Simulation summary

CaLaZn [I4mm]
functional: SevenNet-l3i5 (machine-learned potential)
elastic constant C44: 11.59 GPa
Poisson's ratio (Hill average): 0.303
longitudinal speed of sound in a polycrystal: 2.850 km/s
transverse speed of sound in a polycrystal: 1.514 km/s
elastic Debye temperature: 160.6 K

ScPt6Zn [P4/mmm], magnesium incorporated on the zinc sublattice, 1 in 4
functional: HSE06
density of states within about 0.4 eV of the Fermi level: 0.564 states/eV per atom

Ba2YFe3O8 [P4/mmm]
functional: r2SCAN
remark: not the ground state
lattice constant a: 3.908 Å
lattice constant c: 11.94 Å
experimental value: a = 3.917, c = 11.825 Å (295 K, neutron powder diffraction)

MnPd9Ag2 [P4/mmm]
functional: r2SCAN
density of states within about 0.4 eV of the Fermi level: 0.777 states/eV per atom
spin polarisation near the Fermi level: -12.91 %
largest spin moment on one atom: 4.259 μB

Ca2CdBi2(100) slab [Cmc21], 9.5 Å film
functional: HSE03+SOC
electron affinity: 3.55 eV

LaYO2Te [I4mm]
functional: r2SCAN
hole mass (harmonic mean over directions): 0.500 m_e

NaIO3(100) slab [Pnma], 6.4 Å film
functional: r²SCAN+rVV10
surface energy: 0.47 J/m²

Pt4NiCu5 [C2/m]
functional: HSE06
remark: doubtful: it includes the strain energy of another functional's geometry
energy of formation: -0.20 eV per atom